AgBiP2Se6 (space group R-3) by r2SCAN+D4 → volume 25.9 Å³/atom; vs observed: volume = 25.30 Å³/atom (293 K, diffraction)
N2S3Cl2 (space group P1) by r2SCAN+D4 → volume 23.5 Å³/atom